[DFT-PBEsol] hexagonal LiFeN in P63mc, #186, +1.5% uniaxial strain along [0001] (remark: without LO-TO splitting): highest Γ-point phonon frequency = 748 cm⁻¹
[optB88-vdW] orthorhombic ordered Hf0.25Ti0.75Si2 in Amm2, #38: calculated band gap = 0.00 eV
[GW (G0W0 from PBE)] Li2GeTeO6 in R3: calculated minimum direct energy gap = 3.516 eV; vs experiment: band gap 4.65 eV (powder, diffuse reflectance)
[HSE06@PBE] hexagonal Tl3ClBr2 in P-6m2, #187: calculated band gap = 2.38 eV
[DFT-PBE] tetragonal ordered AlAs0.5Sb0.5 in P-4m2, #115 (remark: doubtful): mean electronic dielectric constant ε∞ = 11.56, polarization-averaged long-wavelength refractive index = 3.400
[DFT-PBEsol] monoclinic ZnGeSi2O7 in C2, #5 (remark: without LO-TO splitting): highest Γ-point phonon frequency = 1044 cm⁻¹
[HSEsol] Bi2YAlO6 in P4/mmm: calculated minimum direct energy gap = 0.689 eV
[MACE-MPA-0 (machine-learned potential)] rhombohedral CaY2FeO6 in R-3, #148: shear modulus (VRH average) = 34.42 GPa, modulus of elasticity (Hill average) = 90.77 GPa, elastic stiffness constant C11 = 219.0 GPa, elastic stiffness constant C12 = 87.80 GPa, elastic stiffness constant C13 = 21.26 GPa, elastic stiffness constant C33 = 115.8 GPa